Within r²SCAN, cubic GeSi5N8 (F-43m) is found to have a length of lattice vector a of 7.810 Å, a calculated density of 4.534 g cm⁻³, a ⟨d_NN⟩ of 1.832 Å, a distance from germanium to the closest atom in its first coordination shell of 1.846 Å and a maximum first-shell bond length around germanium of 1.846 Å.
VMnAl (I4mm) was studied in r²SCAN, where its length of lattice vector a equals 2.943 Å, its c equals 8.735 Å, its calculated density equals 5.832 g cm⁻³ and its ⟨d_NN⟩ equals 2.449 Å.
Within r²SCAN, tetragonal RhAg4 (I4/m) (uniaxial [001] strain of +2.4%) is found to have a length of lattice vector a of 6.302 Å, a c of 4.168 Å, a calculated density of 10.72 g cm⁻³, a ⟨d_NN⟩ of 2.804 Å, a distance from rhodium to the closest atom in its first coordination shell of 2.817 Å and a maximum first-shell bond length around rhodium of 2.875 Å.
Within r²SCAN, tetragonal Ta2Si (I4/mcm) is found to have a length of lattice vector a of 6.172 Å, a c of 5.044 Å, a calculated density of 13.48 g cm⁻³, a ⟨d_NN⟩ of 2.595 Å, a distance from tantalum to the closest atom in its first coordination shell of 2.631 Å and a maximum first-shell bond length around tantalum of 3.265 Å. Experiment gives Ta2Si (I4/mcm) a = 6.157 Å (tetragonal) and a density of 13.54 g/cm³ (X-ray).
Within r²SCAN, orthorhombic Pt4AgTiCu4 (Pmmm) (external pressure of 20 GPa) is found to have a length of lattice vector a of 2.740 Å, a lattice parameter b of 3.469 Å, a c of 13.54 Å, a calculated density of 15.35 g cm⁻³, a ⟨d_NN⟩ of 2.583 Å and a distance from platinum to the closest atom in its first coordination shell of 2.564 Å.
rhombohedral InGa3P3Sb (R3m) was studied in r²SCAN, where its length of lattice vector a equals 4.055 Å, its c equals 39.91 Å, its calculated density equals 4.721 g cm⁻³ and its ⟨d_NN⟩ equals 2.424 Å.
rhombohedral In3Ga2P4Sb (R3m) (-0.8% biaxial strain parallel to (0001)) was studied in r²SCAN, where its length of lattice vector a equals 4.098 Å, its c equals 51.39 Å, its calculated density equals 4.862 g cm⁻³, its ⟨d_NN⟩ equals 2.476 Å, its distance from gallium to the closest atom in its first coordination shell equals 2.369 Å and its maximum first-shell bond length around gallium equals 2.467 Å.
Within r2SCAN+D3(BJ), trigonal As2Se3 (P-3m1) is found to have a length of lattice vector a of 3.756 Å, a c of 9.500 Å, a calculated density of 5.533 g cm⁻³ and a ⟨d_NN⟩ of 2.648 Å. As measured, As2Se3 (monoclinic, P21/c) has a density of 4.85 g/cm³ (single crystal, 293 K).
wurtzite AlAs (P63mc) (uniaxial [0001] strain of +2.4%) was studied in r²SCAN, where its length of lattice vector a equals 3.988 Å, its c equals 6.745 Å, its calculated density equals 3.643 g cm⁻³, its ⟨d_NN⟩ equals 2.462 Å, its distance from arsenic to the closest atom in its first coordination shell equals 2.462 Å and its maximum first-shell bond length around arsenic equals 2.502 Å. Experimentally, unstrained AlAs (zincblende, F-43m) has a density of 3.76 g/cm³.
Within r²SCAN, rhombohedral BaLaTe2 (R-3m) is found to have a length of lattice vector a of 4.728 Å, a c of 23.77 Å, a calculated density of 5.753 g cm⁻³, a ⟨d_NN⟩ of 3.329 Å, a distance from lanthanum to the closest atom in its first coordination shell of 3.282 Å and a maximum first-shell bond length around lanthanum of 3.282 Å.
Within r²SCAN, monoclinic LaAlSe2 (P21/m) is found to have a length of lattice vector a of 6.022 Å, a lattice parameter b of 4.164 Å, a c of 8.342 Å, a calculated density of 5.478 g cm⁻³, a ⟨d_NN⟩ of 2.679 Å and an angle between the a and c axes of the conventional cell of 110.2 °.
Within HSE, Li2TlPO4 (I-42m) is found to have a length of lattice vector a of 5.270 Å, a c of 7.279 Å, a calculated density of 5.145 g cm⁻³, a ⟨d_NN⟩ of 1.839 Å, a distance from oxygen to the closest atom in its first coordination shell of 1.549 Å and a maximum first-shell bond length around oxygen of 1.549 Å.
Mg2CdZnO4 (I-42m) was studied in GGA-PBEsol, where its length of lattice vector a equals 4.718 Å, its c equals 9.192 Å, its calculated density equals 4.713 g cm⁻³ and its ⟨d_NN⟩ equals 2.002 Å.
Within r²SCAN, tetragonal NbP (I41md) is found to have a length of lattice vector a of 3.337 Å, a c of 11.44 Å, a calculated density of 6.459 g cm⁻³, a ⟨d_NN⟩ of 2.538 Å and an average nearest-neighbor distance around P (CN = 6) of 2.541 Å. Measurements on it find a = 3.325, c = 11.38 Å (NbP type, room-temperature phase) and a density of 6.5 g/cm³ (tetragonal, 298 K).
hexagonal Ga2S3 (P61) (-2% biaxial strain parallel to (0001)) was studied in r²SCAN, where its length of lattice vector a equals 6.347 Å, its c equals 18.26 Å, its calculated density equals 3.684 g cm⁻³ and its relative change in the (0001) interplanar spacing equals 0.663 %. When unstrained Ga2S3 (Cc) is measured, the density is 3.65 g/cm³ (298 K). When unstrained Ga2S3 (P61) is measured, a = 6.385, c = 18.04 Å (diffraction structure determination).
Within r²SCAN, wurtzite-kesterite Ag2ZnSiS4 (-1.5% biaxial strain parallel to (010)) is found to have a length of lattice vector a of 6.331 Å, a lattice parameter b of 6.667 Å, a c of 10.01 Å, a calculated density of 4.412 g cm⁻³, a ⟨d_NN⟩ of 2.252 Å and a distance from silver to the closest atom in its first coordination shell of 2.510 Å. As measured, unstrained Ag2ZnSiS4 (monoclinic, Pc) has a density of 4.366 g/cm³ (calculated from X-ray cell).
monoclinic ScS2 (C2/m) was studied in r²SCAN, where its length of lattice vector a equals 8.569 Å, its lattice parameter b equals 3.969 Å, its c equals 6.970 Å, its calculated density equals 3.069 g cm⁻³, its ⟨d_NN⟩ equals 2.396 Å and its average nearest-neighbor distance around Sc (CN = 7) equals 2.659 Å.
Within r²SCAN, MnRuNiAl (F-43m) is found to have a length of lattice vector a of 5.875 Å, a calculated density of 7.916 g cm⁻³, a ⟨d_NN⟩ of 2.544 Å, a distance from manganese to the closest atom in its first coordination shell of 2.544 Å and a maximum first-shell bond length around manganese of 2.544 Å.
Within r²SCAN, tetragonal SrCaO2 (P4/mmm) (external pressure of 8 GPa) is found to have a length of lattice vector a of 3.464 Å, a c of 4.895 Å, a calculated density of 4.515 g cm⁻³, a ⟨d_NN⟩ of 2.447 Å, a distance from oxygen to the closest atom in its first coordination shell of 2.447 Å and a maximum first-shell bond length around oxygen of 2.449 Å.
tetragonal RhPt2Al3 (P4/mmm) was studied in r²SCAN, where its length of lattice vector a equals 2.927 Å, its c equals 9.815 Å, its calculated density equals 11.33 g cm⁻³, its ⟨d_NN⟩ equals 2.624 Å and its average nearest-neighbor distance around Rh (CN = 14) equals 2.771 Å.
cubic Ti2WNi (Fm-3m) was studied in r²SCAN, where its length of lattice vector a equals 6.146 Å, its calculated density equals 9.678 g cm⁻³, its ⟨d_NN⟩ equals 2.661 Å, its distance from titanium to the closest atom in its first coordination shell equals 2.661 Å and its maximum first-shell bond length around titanium equals 2.661 Å.
Within r²SCAN, hexagonal MoN (P63/mmc) (external pressure of 6 GPa) is found to have a length of lattice vector a of 2.830 Å, a c of 11.34 Å, a calculated density of 9.286 g cm⁻³, a ⟨d_NN⟩ of 2.146 Å, a distance from nitrogen to the closest atom in its first coordination shell of 2.128 Å and a maximum first-shell bond length around nitrogen of 2.199 Å. Experiment gives MoN (hexagonal) at ambient pressure a density of 9.2 g/cm³ (298 K).
Within r²SCAN, α-SnS is found to have a length of lattice vector a of 11.34 Å, a lattice parameter b of 3.955 Å, a c of 4.550 Å, a calculated density of 4.908 g cm⁻³, a ⟨d_NN⟩ of 2.638 Å and a distance from tin to the closest atom in its first coordination shell of 2.638 Å. When SnS (Pnma) is measured, a = 4.329 Å (orthorhombic, a, setting, XRD, on the paper's own axes) and the density is 5.08 g/cm³ (orthorhombic).
tetragonal GaAlN2 (P-4m2) (external pressure of 5 GPa) was studied in r²SCAN, where its length of lattice vector a equals 3.116 Å, its c equals 8.783 Å, its calculated density equals 4.857 g cm⁻³, its ⟨d_NN⟩ equals 1.898 Å, its distance from nitrogen to the closest atom in its first coordination shell equals 1.878 Å and its maximum first-shell bond length around nitrogen equals 1.934 Å.
InAlP2 (I-42d) was studied in r²SCAN, where its length of lattice vector a equals 5.691 Å, its c equals 11.33 Å, its calculated density equals 3.689 g cm⁻³, its ⟨d_NN⟩ equals 2.419 Å and its average nearest-neighbor distance around In (CN = 4) equals 2.553 Å.
Tl3Ga3SeS2Te3 (P1) (at 2 GPa) was studied in rVV10, where its length of lattice vector a equals 6.199 Å, its lattice parameter b equals 6.435 Å, its c equals 8.750 Å, its calculated density equals 6.980 g cm⁻³, its ⟨d_NN⟩ equals 2.557 Å and its distance from sulfur to the closest atom in its first coordination shell equals 2.276 Å.
monoclinic Sr2Hf3S8 (C2/m) (external pressure of 6 GPa) was studied in r²SCAN, where its length of lattice vector a equals 13.79 Å, its lattice parameter b equals 7.300 Å, its c equals 6.349 Å, its calculated density equals 5.285 g cm⁻³, its ⟨d_NN⟩ equals 2.532 Å and its distance from sulfur to the closest atom in its first coordination shell equals 2.451 Å.
tetragonal ScAlN2 (I41/amd) (-3% biaxial strain parallel to (110)) was studied in HSE, where its length of lattice vector a equals 4.335 Å, its c equals 8.099 Å, its calculated density equals 4.367 g cm⁻³, its ⟨d_NN⟩ equals 1.973 Å, its distance from scandium to the closest atom in its first coordination shell equals 2.128 Å and its maximum first-shell bond length around scandium equals 2.170 Å.
Within r2SCAN+D3(BJ), TeO2 (Aea2) (remark: doubtful) is found to have a length of lattice vector a of 6.046 Å, a lattice parameter b of 5.676 Å and a c of 4.991 Å.
tetragonal CoPtSi4 (P4/mmm) (external pressure of 6 GPa) was studied in r²SCAN, where its length of lattice vector a equals 3.769 Å, its c equals 5.766 Å, its calculated density equals 7.428 g cm⁻³, its ⟨d_NN⟩ equals 2.318 Å, its distance from platinum to the closest atom in its first coordination shell equals 2.461 Å and its maximum first-shell bond length around platinum equals 2.461 Å.
Within r²SCAN, Ta8Al (I4/mmm) (-1% biaxial strain in the (001) plane) is found to have a length of lattice vector a of 9.583 Å, a c of 3.471 Å, a calculated density of 15.36 g cm⁻³, a ⟨d_NN⟩ of 2.829 Å, a distance from aluminum to the closest atom in its first coordination shell of 2.827 Å and a maximum first-shell bond length around aluminum of 2.827 Å.
orthorhombic YAlO3 (Pnma) (uniaxial [100] strain of +1.2%) was studied in r²SCAN, where its length of lattice vector a equals 5.390 Å, its lattice parameter b equals 7.352 Å, its c equals 5.166 Å, its calculated density equals 5.317 g cm⁻³, its ⟨d_NN⟩ equals 1.973 Å and its distance from yttrium to the closest atom in its first coordination shell equals 2.255 Å. In experiments on YAlO3 (Pnma), a = 5.33, b = 7.37, c = 5.18 Å (on the paper's own axes). In experiments on unstrained YAlO3 (Pnma), the density is 5.37 g/cm³ (298 K, Ce-activated).